First-principles data

Q: What does PBE give for Ca3PI3 [No. 221]?
A: The static dielectric constant ε0 is 26.3.

Task: estimate the PBE result for scandium tantalate [No. 88].
Answer: static dielectric constant ε0 54.1

Q: What does PBE give for scandium phosphide [No. 216]?
A: The static dielectric constant ε0 is 12.8.

Task: estimate the PBE result for SnGeO4 [No. 216] (fixed TiGeO4 cell).
Answer: static dielectric constant ε0 10.7

Experiment gives LaCl3 (P63/m) a static permittivity of 8.02 (hexagonal, single crystal, in the basal plane, 82 K, IR reststrahlen reflection fit).
Q: What does PBEsol give for hexagonal LaCl3 [P63/m]?
A: The static dielectric constant ε0 is 9.1.

In the lab, SiO2 (amorphous) shows a static permittivity of 3.9 (298 K).
Q: What does PBEsol give for silicon dioxide [No. 198]?
A: The static dielectric constant ε0 is 4.0.

In the lab, RbCl (Fm-3m) shows a static permittivity of 4.95 (B1, at 0.86 MHz).
Task: estimate the PBE result for B1 rubidium chloride.
Answer: static dielectric constant ε0 5.7

Q: What does PBEsol give for Zn2SSe [R3m]?
A: The static dielectric constant ε0 is 9.7.

Q: What does PBE+D3(BJ) give for LiOH [P4/nmm]?
A: The static dielectric constant ε0 is 7.1.

Task: estimate the LDA result for Zn4Te3Se [No. 215] (remark: doubtful).
Answer: static dielectric constant ε0 11.4

Measurements on SrSnO3 (Pnma) find a static permittivity of 12 (ceramic).
Task: estimate the PBEsol result for cubic strontium stannate [No. 221] (remark: doubtful).
Answer: static dielectric constant ε0 77.2

Q: What does PBEsol give for NaLiNb2O6 [No. 146]?
A: The static dielectric constant ε0 is 40.3.

Q: What does PBE give for Al2PAs [No. 6] (+1.6% strain along the [010] axis, no transverse cell relaxation)?
A: The static dielectric constant ε0 is 11.1.

Q: What does PBEsol give for Ga3AlP4 [P3m1] (-1% uniaxial strain along [0001])?
A: The static dielectric constant ε0 is 11.9.

In experiments on unstrained RbBr (rock salt, Fm-3m), the static permittivity is 5.
Q: What does LDA give for rubidium bromide [No. 221] (-2% isotropic strain within the (001) plane)?
A: The static dielectric constant ε0 is 6.4.

In experiments on Hf0.5Zr0.5O2 (orthorhombic Pca2_1 (ferroelectric), Pca21), the static permittivity is 32 (film, 10 nm, 300 K, capacitance-electric field measurement).
Q: What does PBEsol give for ZrHfO4 [No. 119] (+3% isotropic strain within the (001) plane)?
A: The static dielectric constant ε0 is 17.7.

When unstrained HfSiO4 (amorphous) is measured, the static permittivity is 11.
Q: What does PBE give for hafnium orthosilicate [No. 216] (+2% isotropic strain within the (001) plane)?
A: The static dielectric constant ε0 is 3.9.

Q: What does PBE give for GeSiC2 [No. 186] (fixed TiSiC2 cell)?
A: The static dielectric constant ε0 is 11.2.

When unstrained Na2O (Fm-3m) is measured, the static permittivity is 15 (at 450 MHz).
Task: estimate the PBEsol result for antifluorite disodium oxide (+1.6% isotropic strain within the (110) plane).
Answer: static dielectric constant ε0 7.7

Experiment gives AlP (zincblende, F-43m) a static permittivity of 9.8.
Task: estimate the PBE result for 2H-aluminium phosphide.
Answer: static dielectric constant ε0 10.4

Q: What does PBEsol+D4 give for 2H-CuGaO2 [P63/mmc] (+2% biaxial strain in the (0001) plane)?
A: The static dielectric constant ε0 is 10.6.

As measured, CdF2 (Fm-3m) has a static permittivity of 8 (cubic fluorite, radio-frequency impedance).
Task: estimate the PBE result for cubic cadmium(II) fluoride.
Answer: static dielectric constant ε0 9.5

Task: estimate the LDA result for CaFCl [No. 129] (+1.5% isotropic strain within the (001) plane).
Answer: static dielectric constant ε0 10.0

Task: estimate the PBEsol result for potassium aurate [No. 63] (fixed KCuO2 cell).
Answer: static dielectric constant ε0 5.3

Q: What does PBEsol give for GaInN2 [R-3m] (remark: doubtful)?
A: The static dielectric constant ε0 is 49.4.

In experiments on AlAs (F-43m), the static permittivity is 10.6.
Task: estimate the PBEsol result for wurtzite AlAs [P63mc].
Answer: static dielectric constant ε0 11.6

As measured, unstrained KNbO3 (Amm2) has a static permittivity of 700 (293 K, approximate value).
Task: estimate the PBE result for potassium niobium oxide [No. 38] ([100] axis strained uniaxially by -2%).
Answer: static dielectric constant ε0 26.3

Q: What does PBE give for vacancy-ordered double perovskite Rb2PtBr6 [Fm-3m] (on the lattice of K2PtBr6) (remark: doubtful)?
A: The static dielectric constant ε0 is 7.5.

When TiO2 (rutile, P42/mnm) is measured, the static permittivity is 100 (static).
Q: What does PBEsol give for titania [No. 152]?
A: The static dielectric constant ε0 is 8.1.

Q: What does PBE give for cubic antiperovskite Na3OI (-1.2% isotropic strain within the (001) plane)?
A: The static dielectric constant ε0 is 8.1.

Q: What does PBE give for magnesium germanium phosphide [No. 33]?
A: The static dielectric constant ε0 is 11.8.

In the lab, unstrained CdTe (zincblende, F-43m) shows a static permittivity of 10.2 (300 K).
Q: What does PBEsol give for zinc-blende CdTe [F-43m] (-1% uniaxial strain along [111]) (remark: doubtful)?
A: The static dielectric constant ε0 is 12.3.